## orthorhombic Al4 Ga1 Sb5 (space group Imm2)
GGA-PBEsol results
volume: 29.2 Å³/atom

## trigonal Hf1 Se1 Te1 (space group P3m1)
PBE+D3(BJ) results
volume: 26.5 Å³/atom

## tetragonal potassium tetrachloropalladate (space group P4/mmm)
PET-MAD-S 1.6 (machine-learned potential) results
volume: 29.1 Å³/atom
lab value: volume = 28.77 Å³/atom (diffraction)

## tetragonal Ni1 Ru1 Si4 (space group P4/mmm)
PET-OMAD-S (machine-learned potential) results
volume: 13.8 Å³/atom

## cubic calcium titanate
GGA-PBE results
volume: 11.7 Å³/atom
lab value: CaTiO3 (Pnma): volume = 11.17 Å³/atom (diffraction)

## orthorhombic Al2 As3 Ga2 Sb1 (space group Pmm2)
GFN1-xTB (tight binding) results
volume: 23.9 Å³/atom

## tetragonal Cd1 Te3 Zn2 (space group I-4m2)
GGA-PBEsol results
volume: 29.9 Å³/atom

## In9AlGa2As12 (space group Cm)
MACE-MPA-0 (machine-learned potential) results
volume: 28.2 Å³/atom

## C40 TaSi2 (space group P6222)
GGA-PBE results
volume: 14.7 Å³/atom
lab value: volume = 14.47 Å³/atom (diffraction)

## tetragonal O4 Si1 Sn1 (space group I41md)
GGA-PBE results
volume: 10.4 Å³/atom

## rhombohedral C1 P1 Ti1 W1 (space group R3m)
GGA-PBEsol results
volume: 12.4 Å³/atom

## zinc-blende ZnS (space group F-43m)
PET-MAD-S 1.6 (machine-learned potential) results
volume: 19.6 Å³/atom
lab value: volume = 20.51 Å³/atom (diffraction)